Calculated properties

| crystal | symmetry | system | functional | remark | work function [eV] | measured |
|---|---|---|---|---|---|---|
| TaMoS2Se2 | - | atomically thin sheet | PBE | - | 5.66 | - |
| (110) orthorhombic SrAg2 surface | Imma | 6.0 Å film | r2SCAN | - | 3.19 | - |
| (110) cubic CsRb3 surface | Fm-3m | 16.0 Å film | revPBE | - | 2.12 | - |
| (001) tetragonal AgFeAs surface | P4/nmm | 18.3 Å film | r2SCAN | doubtful | 3.47 | - |
| (110) body-centered cubic Au surface | - | 11.5 Å film | LDA | - | 5.60 | Au (fcc, (110) 1x2 reconstructed, Fm-3m): work function 5.28 eV ((110) face, UPS secondary electron cut-off) |
| (100) tetragonal ThCu2Si2 surface | P4/nmm | 8.2 Å film | r2SCAN | - | 4.08 | - |
| Sn2GeSi | - | (010) surface slab, about 8 Å thick (on the ordered crystal's own axes) | LDA | - | 4.58 | - |
| (100) monoclinic CoNiAl2 surface | P21 | 13.7 Å film | WC | - | 4.43 | - |
| NiSi | - | (001) surface slab, about 11 Å thick, with Co for the outermost Ni | LDA | - | 4.74 | - |
| TiNiSi2 | Pmn21 | (100) surface, 5.7 Å film | RPBE | - | 4.30 | - |
| (110) tetragonal CuNi surface | P4/mmm | 7.0 Å film | PBE | - | 4.76 | - |
| AuAg | - | (11-20) surface slab, about 9 Å thick ({110} on the underlying cubic axes), with Zn for the outermost Ag | PBE | - | 4.00 | - |